DFT results

InGaAl6N8 (space group P3m1) was studied in PET-MAD-S 1.6 (machine-learned potential), where its polycrystalline shear modulus in the Voigt-Reuss-Hill approximation equals 107.2 GPa, its Young's modulus (Voigt–Reuss–Hill average) equals 269.2 GPa, its C11 equals 339.4 GPa, its C12 equals 113.6 GPa, its C13 equals 98.03 GPa and its C33 equals 351.2 GPa.
CoCu5 (space group P4/mmm) (+0.75% uniaxial strain along [001]) was studied in GGA-PBEsol, where its net magnetic moment μ equals 0.27 μB/atom.
Within r²SCAN, VRu2Zn (space group P4/mmm) (-1.5% uniaxial strain along [110], other dimensions held) is found to have an average nearest-neighbour interatomic distance of 2.546 Å, a smallest first-neighbour distance of zinc of 2.586 Å and a maximum first-shell Zn–neighbour separation r_max of 2.612 Å.
M'-YTaO4 (space group P2/c) (-0.5% biaxial strain in the (010) plane) was studied in GGA-PBEsol, where its average volume per atom equals 12.0 Å³/atom. Experiment gives unstrained YTaO4 (P2/c) a volume of 12.21 Å³/atom (diffraction).
Mg2Sc6NO (space group Fm-3m) was studied in MS0, where its average volume per atom equals 18.4 Å³/atom.
Ti2SiGe3 (space group C2) was studied in vdW-DF3-opt2, where its N(E) within ~0.2 eV of EF equals 0.370 states/eV per atom.
LiLa2AuO2Te2 (space group P-4m2) was studied in GGA-PBEsol (remark: without LO-TO splitting), where its highest optical phonon frequency at Γ equals 402 cm⁻¹.
Within r²SCAN, BaMgZnGa2 (space group I-4m2) (+2% uniaxial strain along [110]) is found to have a lattice parameter along the a axis of 4.617 Å, a lattice parameter c of 11.24 Å, a crystallographic density Dx of 5.081 g/cm3, an average nearest-neighbour interatomic distance of 2.843 Å, a smallest first-neighbour distance of gallium of 2.612 Å and a maximum first-shell Ga–neighbour separation r_max of 2.755 Å.
KLa2NbO6 (space group C2/m) (+1.5% biaxial strain in the (010) plane) was studied in evGW0@r²SCAN, where its calculated band gap Eg equals 5.86 eV.
Mg2SeTe (space group I-42d) (+1.5% biaxial strain in the (100) plane, other dimensions held) was studied in GGA-PBEsol, where its calculated band gap Eg equals 2.14 eV.
Within DFT-LDA, HfMn2S6 (space group P-3m1) is found to have a net magnetic moment μ of 0.65 μB/atom.
Within Stillinger-Weber (force field), Cd4HgS3Se2 (space group Imm2) is found to have a frequency of the lowest Γ-point optical mode (negative values denote imaginary frequencies) of 60.49 cm⁻¹.
WCo2Ni (space group P4/mmm) (on the lattice of TiCo2Ni) was studied in r²SCAN-L, where its net magnetic moment μ equals 0.00 μB/atom.
Within rVV10, As2OSe2 (space group C2/m) (remark: doubtful) is found to have a hole conductivity effective mass (directional harmonic mean) of 0.692 m_0.
Within GGA-PBEsol, Be2Si2N3Sb (space group C2) is found to have an electron effective mass m* of 0.64 m_0.
KCsLiVTe4 (space group I-4) was studied in HSE, where its ΔHf equals -0.78 eV atom⁻¹.
CaMg7Se8 (space group F-43m) was studied in GGA-PBEsol, where its mixing energy relative to MgSe and CaSe in the F-43m structure equals 17.93 meV/atom, its Poisson's ratio νH in the Hill approximation equals 0.381, its polycrystalline longitudinal elastic wave velocity vl equals 4.367 km/s, its polycrystalline shear wave velocity equals 1.918 km/s and its elastic Debye temperature θD equals 214.5 K.
Within HSE12, ScInAlN3 (space group P3m1) is found to have a calculated band gap Eg of 3.25 eV.
Within HSE, Na2TlNbO4 (space group I-42m) is found to have a ΔHf of -2.06 eV atom⁻¹.
InSbO4 (space group F-43m) was studied in GGA-PBEsol, where its frequency of the lowest Γ-point optical mode (negative values denote imaginary frequencies) equals -121.3 cm⁻¹.
Na2PbGeSe4 (space group Cm) (+0.75% biaxial strain in the (010) plane) was studied in r²SCAN, where its frequency of the lowest Γ-point optical mode (negative values denote imaginary frequencies) equals 39.36 cm⁻¹.
Within HSE, Ca2AuBi (space group Fm-3m) (-1.5% biaxial strain in the (001) plane) is found to have a crystallographic density Dx of 7.505 g/cm3, an average nearest-neighbour interatomic distance of 3.269 Å, a smallest first-neighbour distance of gold of 3.269 Å, a maximum first-shell Au–neighbour separation r_max of 3.269 Å and a lattice strain perpendicular to the (001) planes of 0.615 %.
TaCrCoPt (space group P2/m) was studied in PET-OMat-S (machine-learned potential), where its maximum zone-centre vibrational frequency of the computational cell equals 262.4 cm⁻¹.
HgP2 (space group C2/m) was studied in GGA-PBEsol (remark: without LO-TO splitting), where its highest optical phonon frequency at Γ equals 458 cm⁻¹.